| compound | symmetry | case | functional | remark | result | experimental value |
|---|---|---|---|---|---|---|
| In5AlAs2Sb4 | P3m1, no. 156 | under biaxial strain of -2% in the (0001) plane | SCAN+rVV10 | - | energy relative to the unstrained cell 8.387 meV/atom; mean in-plane stress, positive in tension -2.077 GPa | - |
| Ta2MoPd | Fm-3m, no. 225 | - | DFT-PBEsol | - | volume 16 Å³ per atom | - |
| NiPd2Sn | P4/mmm, no. 123 | - | PET-OMAD-S (machine-learned potential) | - | bulk modulus 168 GPa | - |
| zircon-type hafnium silicate | - | - | PET-OMat-S (machine-learned potential) | - | volume 11 Å³ per atom | volume = 10.73 Å³/atom (diffraction) |
| Sc2ZrZn6 | P6/mmm | - | MACE-MPA-0 (machine-learned potential) | - | lowest optical phonon at the zone centre (negative if imaginary) 95.96 cm⁻¹ | - |
| Al3B2P3As2 | R3m | +0.75% biaxial strain in the (0001) plane | DFT-r2SCAN | - | energy relative to the unstrained cell 1.282 meV/atom; mean in-plane stress, positive in tension 1.515 GPa | - |
| trigonal selenium | P3121, no. 152 | under biaxial strain of +3% in the (0001) plane | r²SCAN+D3(BJ) | - | lowest optical phonon at the zone centre (negative if imaginary) 98.14 cm⁻¹; mean lattice thermal conductivity at 300 K 1.510 W/(m K); lattice thermal conductivity across the c axis at 300 K 0.499 W/(m K); lattice thermal conductivity along the c axis at 300 K 3.530 W/(m K); mean lattice thermal conductivity at 300 K with a single isotope of each element 1.531 W/(m K) | unstrained Se (P3121): thermal conductivity = 2.04 W/(m K) (300 K); unstrained Se (P3221): thermal conductivity = 4.52 W/(m K) (along c, 300 K, recommended value from a compilation of measurements); unstrained Se (gray, P3121): thermal conductivity = 1.31 W/(m K) (in the basal plane, 300 K) |
| Hf2NbC2N | I4mm, no. 107 | - | DFT-PBEsol | without LO-TO splitting | highest zone-center phonon frequency 626 cm⁻¹ | - |